sX-LDA predicts that trigonal Cs$_2$H$_6$MnNa (P$\bar{3}$m1, trigonal) has a net magnetization of 0.20 Bohr magnetons per atom.
PBEsol gives Cs2Fe4Sb3P (Amm2) a net magnetization of 0.32 Bohr magnetons per atom.
PBEsol predicts that the tetragonal Co$_5$MnZn$_2$(100) surface (I4/mmm, tetragonal) (6.0 Å film) has a net magnetization of 1.25 Bohr magnetons per atom.
HSE06 gives Ta2Mn7FeCd2 (Pm) a net magnetization of 1.64 Bohr magnetons per atom.
r2SCAN gives the trigonal Co$_4$Fe$_3$Ge$_2$(0001) surface (P$\bar{3}$m1, trigonal) (7.4 Å film) a net magnetization of 1.59 Bohr magnetons per atom.
vdW-DF2 predicts that the monoclinic IrO$_5$Ti$_2$(001) surface (C2/m, monoclinic) (9.7 Å film) has a net magnetization of 0.12 Bohr magnetons per atom.
r2SCAN gives the tetragonal NiPt$_3$(100) surface (I4/mmm, tetragonal) (7.7 Å film) a net magnetization of 0.46 Bohr magnetons per atom.
PBEsol predicts that a (100)-oriented slab of MnPd$_8$V$_2$ (about 13 Å thick (on the ordered crystal's own axes), with Ni for the outermost Pd) (remark: doubtful: the cells may be in different spin or electronic states, so their differences needn't come from the stated change) has a net magnetization of 0.16 Bohr magnetons per atom.
HSE06 gives a (110)-oriented slab of Au$_8$Cu$_2$Mn (about 8 Å thick (on the ordered crystal's own axes)) a net magnetization of 0.43 Bohr magnetons per atom.
HSE06 gives the monoclinic Cu$_2$MnZn$_6$(010) surface (C2/m, monoclinic) (5.7 Å film) (remark: not the ground state) a net magnetization of 0.47 Bohr magnetons per atom.
HSEsol predicts that the hexagonal Fe$_6$Ge$_2$Si(10$\bar{1}$0) surface (P$\bar{6}$2m, hexagonal) (16.7 Å film) has a net magnetization of 1.64 Bohr magnetons per atom.
PBEsol predicts that the (10-10) surface of IrNi5 (P-62m) (15.0 Å film) has a net magnetization of 0.64 Bohr magnetons per atom.
N12 predicts that rhombohedral CoK$_4$P$_2$ (R$\bar{3}$m, rhombohedral) has a net magnetization of 0.24 Bohr magnetons per atom.
PBEsol gives Co2PdAu6 (C2/m) a net magnetization of 0.43 Bohr magnetons per atom.
PBEsol gives a (110)-oriented surface of tetragonal praseodymium chromate(V) (PrCrO$_4$) (I4$_1$/amd, tetragonal) (5.1 Å film) a net magnetization of 0.50 Bohr magnetons per atom.
GAM gives CaCu3Si3GeO12 (R-3) a net magnetization of 0.15 Bohr magnetons per atom.
r2SCAN+rVV10 predicts that rhombohedral CrCsSe$_2$ (R$\bar{3}$m, rhombohedral) has a net magnetization of 0.75 Bohr magnetons per atom.
r2SCAN predicts that the (110) surface of GdPdBi (F-43m) (4.7 Å film) has a net magnetization of 2.33 Bohr magnetons per atom.
In experiments on GdMn2Si2 (I4/mmm), the saturation moment per atom is 0.9 μB (tetragonal ThCr2Si2-type, 5 K, vibrating sample magnetometry). HSE03 gives tetragonal GdMn$_2$Si$_2$ (I4/mmm, tetragonal) a net magnetization of 2.79 Bohr magnetons per atom.
HISS predicts that the monoclinic B$_2$Ba$_2$CoO$_6$(100) surface (C2/m, monoclinic) (12.5 Å film) (remark: not the ground state) has a net magnetization of 0.27 Bohr magnetons per atom.
HSE06 gives the tetragonal C$_2$CrTa(110) surface (P4/mmm, tetragonal) (6.5 Å film) (remark: doubtful) a net magnetization of 0.63 Bohr magnetons per atom.
HSE06 predicts that the tetragonal EuGa$_4$(100) surface (I4/mmm, tetragonal) (8.6 Å film) has a net magnetization of 1.42 Bohr magnetons per atom.
PBEsol predicts that the orthorhombic C$_2$UV(100) surface (Pnma, orthorhombic) (5.5 Å film) has a net magnetization of 0.28 Bohr magnetons per atom.
r2SCAN predicts that the orthorhombic CuFe$_2$Pd$_6$(010) surface (Fmmm, orthorhombic) (10.9 Å film) has a net magnetization of 0.98 Bohr magnetons per atom.
LDA gives the cotunnite-type manganous fluoride(010) surface (Pnma, orthorhombic) (10.5 Å film) (remark: not the ground state) a net magnetization of 1.67 Bohr magnetons per atom.
r2SCAN+D3(BJ)-ATM predicts that a (001)-oriented surface of triclinic copper(II) tantalate (CuTa$_2$O$_6$) (P$\bar{1}$, triclinic) (17.8 Å film) (remark: not the ground state) has a net magnetization of 0.11 Bohr magnetons per atom.
mBEEF predicts that the rhombohedral CoNi$_2$Sr(11$\bar{2}$0) surface (R$\bar{3}$m, rhombohedral) (8.0 Å film) has a net magnetization of 0.72 Bohr magnetons per atom.
HSE06 gives the tetragonal Ga$_3$MnNi$_2$(110) surface (P4/mmm, tetragonal) (7.7 Å film) a net magnetization of 0.58 Bohr magnetons per atom.
LDA gives the tetragonal AlAu$_2$Ti(110) surface (P4/mmm, tetragonal) (4.3 Å film) a net magnetization of 0.26 Bohr magnetons per atom.
HSE06 predicts that the (110) surface of CrPd4Au4 (I4/mmm) (11.9 Å film) (remark: not the ground state) has a net magnetization of 0.44 Bohr magnetons per atom.
PBEsol predicts that the tetragonal Fe$_2$NiPt$_3$(110) surface (P4/mmm, tetragonal) (5.7 Å film) has a net magnetization of 1.35 Bohr magnetons per atom.
PBEsol gives the tetragonal Fe$_2$Pt$_3$V(101) surface (P4/mmm, tetragonal) (10.5 Å film) a net magnetization of 1.08 Bohr magnetons per atom.